First-principles data

Calculations on PbMn2F6 (P-31m) (↑↓↑↓ spin stacking of (0001) planes) with SCAN+rVV10 yield a magnetic moment per atom of 0.0 μB/atom.
Calculations on ScAgCd2 (Fm-3m) with PBEsol yield a formation energy from the elements of -0.2 eV/atom.
Calculations on In7Te10 (R32) (-0.75% biaxial strain in the (0001) plane) with r2SCAN yield a calculated smallest valence-to-conduction band gap at the same k-point of 1.375 eV.
With HSE06+D3, we obtain for C6H2Ga2Cl2O4 (P-1) (uniaxial [100] strain of +1.6%) a calculated smallest valence-to-conduction band gap at the same k-point of 2.326 eV, an energy difference ΔE with respect to the unstrained lattice of -0.009 meV per atom and a σ_uniaxial (tensile > 0) of -0.033 GPa.
Calculations on Sr2HfPtO6 (Fm-3m) with HSE06+BSE yield a 50th-percentile optical transition energy of 7.187 eV.
With r2SCAN, we obtain for TcCuF6 (R-3) ((0001) plane strained biaxially by -1.5%) (remark: doubtful: the average over energy may be far from the value at the Fermi level itself, and can even change the other way) a density of states within about 0.2 eV of the Fermi energy of 1.466 states/eV per atom.
With r2SCAN, we obtain for vanadium(II) selenide (P6_3/mmc) (remark: not the ground state) a volume of 19 Å³/atom. Experiment gives it a volume of 16.59 Å³/atom (diffraction).
With HSE06, we obtain for KNa2P (Pmmn) a formation energy from the elements of -0.3 eV/atom.
Calculations on NaYCo4O8 (F-43m) ((001) plane strained biaxially by -2%) with PET-OMat-S (machine-learned potential) yield a volume of 11 Å³/atom.
Calculations on Mo8Cr (I4/mmm) with MACE-MPA-0 (machine-learned potential) (remark: without LO-TO splitting) yield a highest Γ-point phonon frequency of 255 1/cm.
Calculations on CaCoNiGe2 (I-4m2) ((001) plane strained biaxially by -2%) with HSEsol yield a density of states within about 0.2 eV of the Fermi energy of 0.353 states/eV per atom, a spin polarization near the Fermi level of 16.46 % and a largest local spin magnetic moment μ_spin of 1.495 μ_B.
Calculations on IrNiCoCu (P3m1) with PBEsol yield a formation energy from the elements of 0.1 eV/atom.
With rev-vdW-DF2, we obtain for MnN2Se2 (P-3m1) ((0001) plane strained biaxially by +3%) a density of states within about 0.2 eV of the Fermi energy of 0.243 states/eV per atom, a spin polarization near the Fermi level of -48.38 %, a largest local spin magnetic moment μ_spin of 2.909 μ_B, an energy difference ΔE with respect to the unstrained lattice of 4.883 meV per atom and a mean in-plane stress σ∥ (positive = tensile) of 1.270 GPa.
Calculations on PbMg4Se2Te3 (I-4m2) with PET-OMat-S (machine-learned potential) yield a formation energy from the elements of -0.9 eV/atom.
With r2SCAN, we obtain for Mo2Ga2C (P63/mmc) (-1.6% uniaxial strain along [0001]) an average lateral strain of 0.540 %.
Calculations on Zr2N2Te (P-3m1) with r2SCAN yield a formation energy from the elements of -1.7 eV/atom.
Calculations on LaZrNO2 (Imma) with HSE06@PBE yield a calculated band gap of 3.2 eV. When LaZrNO2 (Pnma) is measured, the band gap is 2.8 eV.
Calculations on AlSI (P2_1/m) with PBEsol+D3 (remark: doubtful: it relaxed to a cell whose proportions differ from the given one's by over 8%) yield a polycrystalline shear modulus in the Voigt-Reuss-Hill approximation of 13.77 GPa, a Young's modulus (Voigt–Reuss–Hill average) of 34.00 GPa and a Poisson's ratio νH in the Hill approximation of 0.234.
With LDA, we obtain for PbGe3O8 (C2/m) a volume of 10 Å³/atom.
Calculations on Cr3Au5 (Cmmm) with optB88-vdW (remark: not the ground state) yield a magnetic moment per atom of 1.6 μB/atom.
Calculations on Pt3SSe5 (P31m) (+1% uniaxial strain along [11-20]) with CHGNet 0.3.0+D3(BJ) (machine-learned potential) (remark: doubtful: it relaxed to a cell whose proportions differ from the given one's by over 8%) yield an energy difference ΔE with respect to the unstrained lattice of 0.279 meV per atom and a σ_uniaxial (tensile > 0) of 0.556 GPa.
Calculations on La2Au6Al (P-3m1) with LDA (remark: doubtful: it includes the strain energy of another functional's geometry) yield a formation energy from the elements of -0.7 eV/atom.
Calculations on CdGeTeO6 (P312) with SevenNet-l3i5 (machine-learned potential) yield an incompressibility of 110 GPa.
Calculations on lutetium sesquioxide (Cmcm) with PBEsol yield a formation energy from the elements of -3.5 eV/atom. When Lu2O3 (Ia-3) is measured, the formation enthalpy is -3.9301 eV/atom (298 K).
Calculations on orthorhombic Bi2Se3 (Pnma) (+0.75% uniaxial strain along [010]) with r2SCAN yield a volume of 30 Å³/atom. Measurements on unstrained Bi2Se3 (Pnma) find a volume of 28.11 Å³/atom (diffraction).
Calculations on cubic Laves phase ScNi2 (uniaxial [001] strain of +2%) with LDA yield a density of states within about 0.2 eV of the Fermi energy of 0.725 states/eV per atom.
Calculations on CsNa2As (Fm-3m) with MACE-MPA-0 (machine-learned potential) yield a polycrystalline shear modulus in the Voigt-Reuss-Hill approximation of 5.09 GPa, a Young's modulus (Voigt–Reuss–Hill average) of 14.15 GPa, an elastic constant C11 of 39.52 GPa, an elastic constant C12 of 12.43 GPa, an elastic constant C44 of 2.27 GPa and a Poisson's ratio νH in the Hill approximation of 0.390.
Calculations on Ca2ZrO4 (I4/mmm) with r2SCAN (remark: doubtful) yield an electron band mass of 0.55 mₑ.
With r2SCAN+rVV10, we obtain for Ti4C2PSe (P-6m2) (remark: doubtful: it includes the strain energy of another functional's geometry) a formation energy from the elements of -1.2 eV/atom.
Calculations on PbReF6 (R-3) with PBEsol yield an electron band mass of 2.10 mₑ.
Calculations on Sr2LaTaO6 (C2/m) with HSE06+BSE (remark: doubtful) yield a binding energy of the lowest zero-momentum exciton of 0.729 eV, an E_opt (first bright exciton) of 4.851 eV and a n(589 nm) with excitonic effects of 2.135.
With r2SCAN, we obtain for Ge3Si3C2 (Pmm2) (uniaxial [001] strain of -3.6%) an absorption edge at α = 10 μm⁻¹ of 2.214 eV, an optical reflectivity at a wavelength of 589 nm of 34.80 %, a refractive index n (λ = 589 nm) of 3.833, an optical extinction coefficient at a wavelength of 589 nm of 0.399, a refractive index n (λ = 193 nm) of 1.502 and an optical extinction coefficient at a wavelength of 193 nm of 3.132.